DFT results

compound, space group, case, method, remark, result, experiment
lithium tantalate, R-3c, "+4.5% biaxial strain in the (0001) plane, other dimensions held", PBEsol, -, "hole mass (harmonic mean over directions) 2.312 m_e; mean in-plane stress, positive in tension 11.87 GPa", -
ordered GeS0.5Se0.5, Pmn21, -, r²SCAN, -, hole mass (harmonic mean over directions) 0.300 m_e, -
ordered PbS0.5Se0.5, Pmm2, -, PBE, doubtful, hole mass (harmonic mean over directions) 0.131 m_e, -
ordered GaTe0.5Se0.5, R3m, -, PBE+D3(BJ), -, hole mass (harmonic mean over directions) 0.192 m_e; shear modulus (Hill average) 18.84 GPa; Young's modulus (Hill average) 46.54 GPa; elastic constant C11 80.53 GPa; elastic constant C12 20.22 GPa, -
AlInCu2Te4, I-4, -, PBE+D3, -, hole mass (harmonic mean over directions) 0.137 m_e; shear modulus (Hill average) 20.45 GPa; Young's modulus (Hill average) 54.41 GPa; elastic constant C11 72.53 GPa; elastic constant C12 44.73 GPa, -
K6NbPSe8, R3, -, PBE, -, hole mass (harmonic mean over directions) 1.331 m_e, -
Ga2PBr, P-6m2, -, rev-vdW-DF2, -, hole mass (harmonic mean over directions) 0.826 m_e, -
Hf2PbBaO6, P4/mmm, -, PBE, doubtful, hole mass (harmonic mean over directions) 0.567 m_e, -
SnGeSi2O8, P3, at 4 GPa, optB88-vdW, -, hole mass (harmonic mean over directions) 1.978 m_e, -
GeSi2, C2/c, -, PBE, -, hole mass (harmonic mean over directions) 0.197 m_e, -
Sn2Pb4S4TeSe, Amm2, -0.5% biaxial strain in the (001) plane, PBE, -, "hole mass (harmonic mean over directions) 0.523 m_e; energy relative to the unstrained cell 0.313 meV/atom; mean in-plane stress, positive in tension -0.340 GPa", -
Zn3SSe2, P3m1, -0.5% uniaxial strain along [1-100], PBE+D3(BJ), -, hole mass (harmonic mean over directions) 0.278 m_e, -
ordered In0.75Ga0.25P, Amm2, -0.75% biaxial strain in the (001) plane, GLLB-SC, -, hole mass (harmonic mean over directions) 0.210 m_e, -
Ga2BP3, P3m1, -, rev-vdW-DF2, -, hole mass (harmonic mean over directions) 0.240 m_e, -
HfGePbO6, P2, -, LAK, doubtful, hole mass (harmonic mean over directions) 4.281 m_e, -
Mo3WS8, Imm2, +0.75% uniaxial strain along [001], PBE+D3(BJ), -, "hole mass (harmonic mean over directions) 0.684 m_e; energy relative to the unstrained cell 0.612 meV/atom; uniaxial stress, positive in tension 1.638 GPa", -
cadmium metastannate, C2/m, -, PBE, doubtful, hole mass (harmonic mean over directions) 1.505 m_e, -
Ge2SiN4, Cc, +3.38% shear strain between [010] and [001], optB88-vdW, doubtful, hole mass (harmonic mean over directions) 1.410 m_e, -
AlGaSc2S6, Cm, -, PBEsol, -, hole mass (harmonic mean over directions) 1.323 m_e, -
Hf2CaSrO6, I-42m, -, r²SCAN, -, hole mass (harmonic mean over directions) 0.925 m_e, -
TiPbSr2O6, Amm2, -, PBE, doubtful, hole mass (harmonic mean over directions) 1.552 m_e, -
SnSi5Ge6, P-4m2, -, PBE, -, hole mass (harmonic mean over directions) 0.101 m_e, -
B2NP, Cmm2, -, PBE+D3(BJ), -, hole mass (harmonic mean over directions) 0.474 m_e, -
orthorhombic MgSiN2, Pna21, -, WC, -, hole mass (harmonic mean over directions) 1.401 m_e, -
ordered Ge0.2Si0.8C, P3m1, -0.5% biaxial strain in the (0001) plane, GFN1-xTB (tight binding), -, "hole mass (harmonic mean over directions) 0.827 m_e; energy relative to the unstrained cell 0.864 meV/atom; mean in-plane stress, positive in tension -2.425 GPa", -
CuAgCl2, P-4m2, -, AM05, -, hole mass (harmonic mean over directions) 0.686 m_e, -
YSi2TaO8, I-4, -, PBE, -, hole mass (harmonic mean over directions) 1.579 m_e, -
CuAlO2, Pna21, +2% biaxial strain in the (010) plane, PBEsol, doubtful, hole mass (harmonic mean over directions) 8.486 m_e, "unstrained CuAlO2 (delafossite 3R, R-3m): hole mass 0.6 m_e (single crystal, in the basal plane, 300 K, ARPES)"
beta-Zr2N2S, -, "+3% uniaxial strain along [1-100], other dimensions held", r²SCAN, -, "hole mass (harmonic mean over directions) 0.495 m_e; energy relative to the unstrained cell 10.81 meV/atom; uniaxial stress, positive in tension 7.682 GPa", -
B4PAsSb2, Cm, -, PBEsol, -, hole mass (harmonic mean over directions) 0.239 m_e, -
ordered Cd0.4Zn0.6S, R3m, "+3.6% biaxial strain in the (0001) plane, other dimensions held", PBEsol, -, "hole mass (harmonic mean over directions) 0.360 m_e; energy relative to the unstrained cell 23.39 meV/atom; mean in-plane stress, positive in tension 4.778 GPa", -
ZrPb4Ge5, I-4, -, r²SCAN, -, hole mass (harmonic mean over directions) 0.545 m_e, -